| Compound | Symmetry | System | Theory | Remark | E_f [eV/atom] | lab value |
|---|---|---|---|---|---|---|
| Cu₂ZnSnS₄ | No. 121 | - | DFT-PBEsol | - | -0.49 | Cu2ZnSnS4 (I-4): formation enthalpy = -468 kJ/mol (at 298 K, by reaction calorimetry from simple sulphides) |
| La2Ru4SiGe3N2 | Amm2 | - | DFT-PBEsol | - | -0.59 | - |
| Cu5In | P-62m | - | DFT-PBEsol | - | 0.02 | - |
| HfIn2Tl | I-4m2 | - | OFR2 | - | -0.01 | - |
| SrMg₂Zr₂O₇ | No. 44 | - | DFT-PBEsol | - | -3.12 | - |
| NaBaBO₃ | No. 12 | - | DFT (LDA) | doubtful: it includes the strain energy of another functional's geometry | -2.78 | - |
| In5As3SO2 | Pmm2 | - | DFT-r2SCAN | - | -0.66 | - |
| ZrTaSn | No. 129 | - | DFT-PBEsol | - | -0.38 | - |
| VMoP₂ | No. 25 | 1:1 superlattice | RPA@r2SCAN | - | -0.76 | - |
| Mg3La | Fm-3m | - | DFT-r2SCAN | - | -0.15 | formation enthalpy = -12.9 kcal/mol, or -0.14 eV/atom (298 K) |
| LaAgOS | No. 67 | - | MS0 | - | -2.16 | - |
| Cd2Mg4SOTe4 | C2 | - | SevenNet-0+D3(BJ) (machine-learned potential) | - | -0.89 | - |
| Ag2ZnSiS2Se2 | C2 | - | DFT (LDA) | doubtful: it includes the strain energy of another functional's geometry | -0.39 | - |
| Mg5NbO6 | C2/m | - | r2SCAN+rVV10 | doubtful: a missing or small moment may come from starting with too little spin, or none | -2.54 | - |
| ordered AlP₀.₂₅Sb₀.₇₅ | No. 160 | - | DFT-PBEsol | - | -0.18 | - |
| SrGeN₂O₈ | No. 12 | - | MACE-MPA-0 (machine-learned potential) | - | -0.93 | - |
| pseudocubic Si3P4 | P-43m | - | PET-OMAD-S (machine-learned potential) | - | -0.13 | - |
| Sc3Se2SF3 | R32 | - | DFT-r2SCAN | - | -2.85 | - |
| Sr3CaO4 | Pm-3m | - | DFT-r2SCAN | - | -3.00 | - |
| Ta₂GaSi | No. 160 | - | TM | - | -0.03 | - |
| AgSnBi | No. 216 | - | RPA@r2SCAN | doubtful: it includes the strain energy of another functional's geometry | 0.12 | - |
| ScZrSi₂As₂ | No. 99 | - | DFT-PBEsol | - | -0.74 | - |
| Ti₃Sn | No. 223 | - | MACE-MPA-0 (machine-learned potential) | - | -0.31 | - |
| Ca2LaLu | P4mm | - | DFT-PBEsol | - | 0.07 | - |